Simulation summary

hexagonal InMo3Te3 (P6_3/m, No. 176) was studied in r²SCAN, where its net magnetic moment μ equals 0.00 Bohr magnetons per atom. tetragonal CaRhBi2 (P4/nmm, No. 129) was studied in r2SCAN+rVV10, where its bulk modulus equals 54 GPa. NaYOsH6 (F-43m) was studied in HSE, where its computed smallest direct gap equals 4.13 eV. cubic BaPd3S4 (Pm-3n, No. 223) was studied in r2SCAN+rVV10, where its net magnetic moment μ equals 0.00 Bohr magnetons per atom. the orthorhombic Cd3TeS2(100) surface (Cmc2_1, No. 36) was studied in r²SCAN, where its surface energy equals 0.33 J/m^2. the monoclinic Ag3Al5(101) surface (Cm, No. 8) was studied in r2SCAN+rVV10, where its surface energy equals 1.03 J/m^2. orthorhombic LaPd2 (Pnma, No. 62) (NM calculation) was studied in r²SCAN, where its density equals 9.07 g/cm^3, its cohesive energy per atom equals 4.84 eV per atom and its Fermi-level density of states equals 0.423 per eV per atom. Al3BC (P63cm) was studied in HSEsol, where its computed smallest direct gap equals 1.92 eV, its density equals 2.90 g/cm^3 and its E_hull (compound itself excluded from the hull) equals -65 meV atom⁻¹. Within r2SCAN+U, tetragonal Li3UO4 (I4/mmm, No. 139) is found to have an elastic shear modulus of 69 GPa and a tensile modulus of 170 GPa. Within r2SCAN+rVV10, a neutral tellurium monovacancy in tetragonal Cu2TaPdTe4 (P-42m, No. 111) is found to have a change in total supercell magnetisation on introducing a vacancy of 0.00 Bohr magnetons. Within r2SCAN+rVV10, the orthorhombic CaAg2Te2(110) surface (Pnma, No. 62) is found to have a surface energy of 0.50 J/m^2. tetragonal ThTiO4 (I4_1/amd, No. 141) was studied in r2SCAN+rVV10, where its density equals 6.43 g/cm^3, its E_hull (compound itself excluded from the hull) equals 57 meV atom⁻¹ and its cohesive energy per atom equals 7.53 eV per atom. Within r²SCAN, B2 YMg (Pm-3m) is found to have an atomic volume of 27.8 Å³/atom. Measurements on it find a volume of 27.37 Å³/atom (diffraction). LaSb3S6 (P21/m) was studied in HSE, where its computed bandgap equals 1.69 eV. chalcopyrite copper aluminum diselenide was studied in r²SCAN, where its clamped-ion permittivity ε∞ computed with the r2SCAN functional equals 6.86. Experiment gives CuAlSe2 (I-42d) an electronic permittivity of 6.3 (298 K, from refractive index squared). the trigonal Ca4Bi2O9(10-14) surface (P-3c1, No. 165) was studied in r²SCAN, where its surface energy equals 1.03 J/m^2. Within r2SCAN+rVV10, the rhombohedral PbInTe2(10-14) surface (R-3m, No. 166) is found to have a surface energy of 0.36 J/m^2. Within r²SCAN, orthorhombic ZrRhGe (Pnma, No. 62) is found to have a bulk modulus of 178 GPa. Gd2CoSi2 (C2/m) was studied in r²SCAN, where its E_f equals -0.72 eV per atom. trigonal Ba24NiHf5O36 (P-3, No. 147) was studied in r²SCAN, where its elastic shear modulus equals 39 GPa and its tensile modulus equals 102 GPa. Within r2SCAN+rVV10, the (100) surface of Nb (Im-3m) is found to have a surface energy of 2.73 J/m^2. Measurements on Nb (Im-3m) find a mean surface energy of 2.1 J/m² (high temperature, near melting point). Within r2SCAN+U, tetragonal LiCuF4 (I4/mcm, No. 140) is found to have an atomic volume of 10.4 Å³/atom. L12 NbRh3 was studied in r²SCAN, where its atomic volume equals 14.4 Å³/atom. Experimentally, it has a volume of 14.43 Å³/atom (diffraction). LiAlTe2 (I-42d) was studied in HSE06+D3, where its computed bandgap equals 2.94 eV.